Simulation summary

With r2SCANh, we obtain for hexagonal AuRhO$_{2}$ (P6$_{3}$/mmc) a calculated band gap of 1.4 eV.

Calculations on orthorhombic Pt$_{5}$Zn$_{3}$ (Cmmm) with vdW-DF2 yield a calculated band gap of 0.0 eV.

With SG4, we obtain for orthorhombic HfZrAg (Immm) a calculated band gap of 0.0 eV.

Calculations on monoclinic molybdenum oxide dibromide (C2/m) (at 4 GPa) with r2SCAN+rVV10 yield a calculated band gap of 0.0 eV.

Calculations on orthorhombic Cs$_{3}$CuGe$_{4}$ (Pmmn) with PBEsol yield a calculated band gap of 0.9 eV.

With GW (G₀W₀@HSE06), we obtain for monoclinic magnesium germanium nitride (Cm) a calculated band gap of 3.4 eV. Experimentally, MgGeN2 (Pna21) has a band gap of 4.28 eV (film, optical transmittance).

With HSE06, we obtain for monoclinic Pb$_{2}$CdZnSe$_{4}$ (Pm) (at 2 GPa) a calculated band gap of 1.6 eV.

With OFR2, we obtain for tetragonal CoCu$_{8}$ (I4/mmm) a calculated band gap of 0.0 eV.

With r2SCAN+rVV10, we obtain for monoclinic Sn$_{3}$TiS$_{4}$Se$_{4}$ (P2/m) (remark: doubtful: the gap is so narrow that the bands may be crossed or inverted) a calculated band gap of 0.1 eV.

Calculations on chalcopyrite AgGaS2 (I-42d) (+2.4% biaxial strain in the (100) plane) with HSE06 yield a calculated band gap of 2.2 eV. Measurements on unstrained AgGaS2 (I-42d) find a band gap of 2.7 eV (77 K, photoluminescence excitation).

Calculations on orthorhombic Ta$_{6}$CrMo$_{5}$ (Immm) ((010)-plane biaxial strain: +3%) with WC yield a calculated band gap of 0.0 eV.

Calculations on tetragonal TiNb$_{2}$WCo$_{2}$ (I4mm) (+3% (001) biaxial strain, out-of-plane dimension fixed) with SOGGA yield a calculated band gap of 0.0 eV.

Calculations on tetragonal V$_{6}$ON$_{5}$ (I4/mmm) with rMS-RPBEl yield a calculated band gap of 0.0 eV.

With HSE06, we obtain for CrO (P42/mmc) (-0.8% biaxial strain in the (001) plane) a calculated band gap of 3.1 eV.

Calculations on Nb5Ge3 (I4/mcm) (+0.5% biaxial strain in the (100) plane) with HSE12s yield a calculated band gap of 0.0 eV. As measured, unstrained Nb5Ge3 (I4/mcm) has a band gap of 0 eV (a metal, no gap).

With PBEsol, we obtain for monoclinic RbCaVI$_{2}$Cl$_{4}$ (C2) (antiferromagnetic order between adjacent (001) planes) (remark: doubtful: the gap is so narrow that the bands may be crossed or inverted) a calculated band gap of 0.1 eV.